Computed values

Within r²SCAN, Li2Cd5O5 in C2/m is found to have a bulk modulus of 91 GPa.
ordered Bi$_{2}$Te$_{1.5}$S$_{1.5}$ in #8 was studied in HSE06, where its computed band gap equals 0.64 eV. In the lab, Bi2Te1.5S1.5 (alloy, R-3m) shows a band gap of 0.2 eV (ARPES at 10-80 K).
UNi$_{4}$Al in #216 was studied in LDA, where its volume equals 12.7 Å³/atom.
Within r²SCAN, Cu$_{2}$ZnSiTe$_{2}$Se$_{2}$ in #1 (temperature: 300) is found to have a lattice thermal conductivity in its best direction at 300 K by the Boltzmann equation in r2SCAN of 5.75 W/(m K), a mean lattice thermal conductivity with one isotope of each element at 300 K by the Boltzmann equation in r2SCAN of 5.52 W/(m K), a share of the heat-carrying phonons' scattering that is by four-phonon collisions at 300 K by the Boltzmann equation in r2SCAN of 11.0 %, a free path beyond which half of the heat is carried at 300 K by the Boltzmann equation in r2SCAN of 119.3 nm, a lattice thermal conductivity along a at 300 K by the Boltzmann equation in r2SCAN of 5.53 W/(m K) and a lattice thermal conductivity along b at 300 K by the Boltzmann equation in r2SCAN of 5.32 W/(m K).